Simulation summary

When Ni3Ag3Sn2 (Pm) is calculated with GGA-PBEsol, the formation energy is 0.14 eV per atom.

Experimentally, NaH (Fm-3m) has a formation enthalpy of -56.3 kJ/mol, or -0.292 eV/atom (rock-salt, 298 K). We ran GGA-PBEsol on NaH (Fm-3m) and found that its formation energy is -0.22 eV per atom.

We ran revPBE on Co3Ta2Si4 (P-3m1, no. 164) and found that its density of states within about 0.2 eV of the Fermi level is 0.443 states/eV per atom.

When Mn6ZnGeC2 (P4/mmm, no. 123) (+0.5% uniaxial strain parallel to [001]) is calculated with r²SCAN, the density of states within about 0.2 eV of the Fermi level is 0.576 states/eV per atom, the spin polarisation near the Fermi level is -27.23 % and the largest spin moment on one atom is 2.498 μB.

When ordered In0.25Al0.75Sb (Pmm2, no. 25) ((100) in-plane biaxial strain of -1.5%) is calculated with GGA-PBE, the lowest optical phonon at the zone centre (negative if imaginary) is 44.44 cm⁻¹.

When HfWMo2N4 (P2/m) is calculated with SCAN, the calculated band gap is 0.00 eV.

When TaNbS5 (Pmm2, no. 25) is calculated with PBE0@PBE, the calculated band gap is 2.21 eV.

When Cs2MnCl6 (Fm-3m) is calculated with LDA, the largest spin moment on one atom is 2.742 μB.

We ran LDA on PdBr2 (C2/c, no. 15) (shear strain of +1.2% between the [001] and [010] directions) (remark: doubtful: the gap is so narrow that the bands may be inverted) and found that its mean electron effective mass is 0.58 electron masses.

When Ag2O (Pn-3m) is measured, the band gap is 1.35 eV (approximate). When cubic Ag2O is calculated with HSE06, the calculated band gap is 1.12 eV.

When InAgSe (P4/mmm, no. 123) is calculated with SevenNet-l3i5 (machine-learned potential), the volume is 30.2 Å³ per atom.

When CsLi3S2 (P-3m1) is calculated with MS2, the mean electron effective mass is 0.46 electron masses.

We ran WC on Y3TiO6 (P-62m) and found that its net magnetic moment is 0.08 μB per atom.

When unstrained HfN (Fm-3m) is measured, the volume is 11.53 Å³/atom (diffraction). We ran r²SCAN on HfN (P63/mmc, no. 194) (+1.6% uniaxial strain parallel to [0001]) and found that its volume is 11.6 Å³ per atom.

When Ge2HfSnO6 (P4/mmm, no. 123) is calculated with GGA-PBE, the formation energy is -1.56 eV per atom.

When LiFeNbO4 (Imma, no. 74) is calculated with revPBE, the formation energy is -2.00 eV per atom.